Calculated properties

## sinoite (Si2N2O), (010) facet, 5.5 Å film
DFT (PBE) results
electron affinity: 3.69 eV

## Sb3In2GaSe6Te3, two-dimensional crystal
DFT (PBEsol) results
remark: doubtful
electron affinity: 4.20 eV

## monoclinic SiO2(010) (space group Cc), 13.2 Å film
HSE06@PBE results
electron affinity: 4.40 eV
experiment: SiO2 (phase not stated): electron affinity = 0.9 eV

## CsPbBr3 (space group I4/mcm), (100) surface, 15.9 Å film
DFT (LDA) results
electron affinity: 3.91 eV

## GaS, two-dimensional crystal
DFT (LDA) results
electron affinity: 3.81 eV

## Rb2CdCl4 (space group I4/mmm), (100) surface, 5.2 Å film
DFT (PBE) results
electron affinity: 2.79 eV

## rhombohedral CrCl3, two-dimensional crystal, 1 layer
rev-vdW-DF2 results
electron affinity: 4.99 eV

## KMgBi, (100)-oriented slab, about 7 Å thick (on the ordered crystal's own axes), with In for the outermost K
hybrid DFT (HSE06) results
electron affinity: 4.22 eV

## CuPt-ordered Ga2PAs(11-20) (space group R3m), 7.8 Å film
DFT (PBE) results
electron affinity: 4.08 eV

## In5GaS6, Ge substituting for In (site 2 of 3) in a sheet, 1 in 15
hybrid DFT (HSE06) results
remark: doubtful
electron affinity: 4.14 eV

## rhombohedral ScAgS2(11-20) (space group R3m), 3.7 Å film
hybrid DFT (HSE06) results
electron affinity: 3.38 eV

## chalcopyrite ZnSnSb2(110), 4.4 Å film
DFT (PBEsol) results
electron affinity: 4.33 eV

## trigonal InGaSe2 (space group P-3m1), two-dimensional crystal, 4 layers
DFT (LDA) results
electron affinity: 5.12 eV

## rhombohedral Pb5S3Se2(11-20) (space group R-3m), 4.2 Å film
DFT (PBEsol) results
electron affinity: 3.18 eV

## 2H-WS2, two-dimensional crystal, 1 layer
DFT (r2SCAN) results
electron affinity: 3.95 eV
experiment: WS2 (R3m): electron affinity = 3.62 eV (film, 1 layer, inverse photoemission with UPS)

## CdI2-type HfSe2, two-dimensional crystal, 3 layers
r2SCAN+rVV10 results
electron affinity: 5.10 eV

## rhombohedral CdSiCTe(11-20) (space group R3m), 3.9 Å film
DFT (LDA) results
electron affinity: 4.25 eV

## rhombohedral InBP2(11-20) (space group R3m), 5.4 Å film
r2SCAN+rVV10 results
electron affinity: 4.05 eV

## InSb(110), 14.1 Å film
PW91 results
electron affinity: 3.97 eV
experiment: electron affinity = 4.59 eV (single crystal, (110) face, photoelectric threshold minus gap)

## AgInAsI (space group R3m), (11-20) surface, 4.3 Å film
DFT (PBE) results
electron affinity: 3.41 eV

## zinc-blende HgSe (space group F-43m), (110) surface, 15.5 Å film
DFT (PBEsol) results
electron affinity: 5.23 eV

## cubic SiS2(001) (space group Pa-3), 5.7 Å film
PW91 results
remark: doubtful: the cells may differ in a second way, such as a distortion that only some of them made, so their differences needn't come from the stated change
electron affinity: 5.19 eV

## MoWSe4, sheet
HSE06@PBE results
electron affinity: 3.27 eV

## monoclinic CdZnO2(010) (space group Cm), 5.1 Å film
DFT (r2SCAN) results
electron affinity: 4.55 eV

## romarchite (SnO), two-dimensional crystal, 2 layers
DFT (LDA) results
electron affinity: 3.95 eV
experiment: SnO (P4/nmm): electron affinity = 3.8 eV (printed film about 4 nm thick, UPS)

## SnPbSe2, two-dimensional crystal
DFT (r2SCAN) results
electron affinity: 3.09 eV

## In2SeS (space group R3m), sheet, 1 layer
TPSS results
remark: doubtful
electron affinity: 4.43 eV

## Sn2SiGeSe2S6, two-dimensional crystal
DFT (LDA) results
electron affinity: 6.01 eV

## trigonal HfSSe (space group P3m1), two-dimensional crystal, 2 layers
DFT (LDA) results
electron affinity: 5.37 eV

## Bi3SbTe6, two-dimensional crystal
PBEsol+D3(BJ) results
electron affinity: 4.56 eV

## anatase-type ZrO2 (space group I41/amd), (001) surface, 8.0 Å film
SCAN results
electron affinity: 2.40 eV
experiment: ZrO2 (phase not stated): electron affinity = 2.4 eV

## In2AlN3 (space group Imm2), (010) surface, 5.1 Å film
DFT (PBEsol) results
electron affinity: 4.51 eV